With r2SCAN, we obtain for Ge7Si (space group P3m1) a computed smallest direct gap of 0.163 eV.

With MACE-MPA-0 (machine-learned potential), we obtain for rhombohedral BiTi2LaO6 (space group R32) a lowest optical phonon at the zone centre (negative if imaginary) of -94.38 cm⁻¹.

With PBE, we obtain for cubic NbN (space group Fm-3m) a density of 8.226 g/cm³, a mean distance to the nearest neighbour of 2.210 Å, a lattice constant a of 4.420 Å and a shortest distance from Nb to another atom of 2.210 Å. When NbN (Fm-3m) is measured, the density is 8.4 g/cm³ (fcc, 298 K) and a = 4.41 Å (NaCl type (B1)).

Calculations on Li2PdO2 (space group Immm) (on the lattice of Li2CuO2) with PBEsol yield a lowest optical phonon at the zone centre (negative if imaginary) of 233.9 cm⁻¹.

Calculations on cubic TiSrO3 (space group Pm-3m) (uniaxial strain ε = +1% along [110]) with PBEsol yield a hole mass (harmonic mean over directions) of 1.130 m_e, an energy relative to the unstrained cell of 1.084 meV/atom and a uniaxial stress, positive in tension of 2.837 GPa.

With MACE-MPA-0+D3(BJ) (machine-learned potential), we obtain for tetragonal SnSrO3 a formation energy of -2.51 eV/atom.

Calculations on trigonal ordered MgSe0.25Te0.75 (space group P3m1) (biaxially strained by +1% in the (0001) plane) with PBE yield a lowest optical phonon at the zone centre (negative if imaginary) of 32.09 cm⁻¹, a mean electronic relative permittivity of 5.339 and a long-wavelength refractive index (mean over directions) of 2.311.

With PBE, we obtain for monoclinic Ag3KSe2 (space group C2/m) (remark: doubtful) a density of states within about 0.4 eV of the Fermi level of 0.049 states/eV per atom.

With PBE, we obtain for orthorhombic NiPt2Pd (space group Pmmm) (constrained to the CoPt2Ni lattice) a density of states within about 0.2 eV of the Fermi level of 1.566 states/eV per atom, a mean Fermi velocity of 2.774 10⁵ m/s, a spin polarisation near the Fermi level of -25.56 % and a largest spin moment on one atom of 0.684 μB.

With PBE, we obtain for alpha-Co (biaxially strained by -1.5% in the (0001) plane) a lattice constant a of 2.451 Å, a lattice constant c of 4.059 Å, a density of 9.272 g/cm³, a mean distance to the nearest neighbour of 2.451 Å, a shortest distance from Co to its first shell of neighbours of 2.451 Å and a longest distance from Co to its first shell of neighbours of 2.474 Å. Experimentally, unstrained Co (hcp, P63/mmc) has a = 2.51 Å (298 K). Experimentally, unstrained Co (α, hexagonal, P63/mmc) has a density of 8.85 g/cm³ (293 K).

With PBE, we obtain for NaMn3Fe2O8 (space group R3m) (at 3 GPa) a density of states within about 0.4 eV of the Fermi level of 0.530 states/eV per atom, a spin polarisation near the Fermi level of -93.97 % and a largest spin moment on one atom of 3.522 μB.

With PBE, we obtain for orthorhombic GaIn2P3 (space group Imm2) a hole mass (harmonic mean over directions) of 0.162 m_e.

Calculations on orthorhombic ordered Sn0.5Si0.5O2 (space group Pmma) with r2SCAN yield a mean electron effective mass of 0.55 m_e.

Calculations on β-SnF2 (space group P212121) with PBE yield a mean electron effective mass of 0.66 m_e.

With LDA, we obtain for trigonal ordered WS0.25Se1.75 (space group P3m1) (uniaxial strain ε = -1% along [11-20]) a hole mass (harmonic mean over directions) of 0.953 m_e.

Calculations on rhombohedral ordered Ge1.5Sn1.5N4 (space group R3) with PBEsol (remark: doubtful) yield a hole mass (harmonic mean over directions) of 1.699 m_e.

Calculations on hexagonal BiSnCu2 (space group P-6m2) with MACE-MPA-0 (machine-learned potential) yield a formation energy of 0.05 eV/atom.

Calculations on monoclinic ordered Ta0.25Nb0.75N (space group C2) (shear strain of +1.5% between the [100] and [001] directions) with PBE (remark: doubtful: the k-points may have missed a band edge, or a crossing of bands) yield a computed band gap of 0.39 eV.

With PET-OMat-S+D3(BJ) (machine-learned potential), we obtain for trigonal Ga2AlN3 (space group P-3m1) (remark: without LO-TO splitting) a highest zone-center phonon frequency of 698 cm-1.

With PBE, we obtain for orthorhombic Cr3ZrN4 (space group Cmmm) (remark: not the ground state) a volume of 9.8 Å³/atom.

With PBE, we obtain for orthorhombic Cu2Se (space group Cmcm) (constrained to the Cu2S lattice) a density of states within about 0.2 eV of the Fermi level of 0.067 states/eV per atom.

With SevenNet-l3i5 (machine-learned potential), we obtain for tetragonal ordered Sr0.5Ca0.5RuO3 (space group I-42m) (biaxially strained by -0.5% in the (001) plane) a volume of 12.1 Å³/atom.

Calculations on orthorhombic Sn8AuPd (space group C222) with PET-OMat-S (machine-learned potential) yield a bulk modulus of 50 GPa.

Calculations on dhcp Al (biaxially strained by +1% in the (0001) plane) with revPBE yield a computed band gap of 0.00 eV. Experimentally, unstrained Al (phase not stated) has a band gap of 0 eV (a metal, no gap).

Calculations on rhombohedral ZnCaO2 (space group R3m) with rigid-ion Morse (force field) yield a volume of 14.9 Å³/atom.

Calculations on KAuS (space group Cmcm) (-1.6% uniaxial strain along [001]) with r2SCAN yield a computed band gap of 2.42 eV.

Calculations on rhombohedral WMgCu2O6 (space group R3) with PET-OMat-S (machine-learned potential) (remark: without LO-TO splitting) yield a highest zone-center phonon frequency of 739 cm-1.

With PBE, we obtain for ScInN2 (space group R-3m) (+1.5% uniaxial strain along [0001]) a volume of 12.4 Å³/atom.

Calculations on tetragonal ZrMgLi2O4 (space group I-4m2) (uniaxial strain ε = -0.8% along [001]) with r2SCAN yield a mean transverse strain of 0.136 %.

With LDA, we obtain for a 2D sheet of InTe an electron affinity of 3.95 eV.

Calculations on monoclinic GaAlO3 (space group C2/m) (+1.8% shear strain between [010] and [001]) with PBEsol yield a computed smallest direct gap of 3.516 eV. When GaAlO3 (alloy, R-3c) is measured, the band gap is 6.45 eV (film, XPS energy-loss onset).

With PBE, we obtain for tetragonal NiLa2O4 (space group I4/mmm) a volume of 14.6 Å³/atom. As measured, it has a volume of 13.61 Å³/atom (diffraction).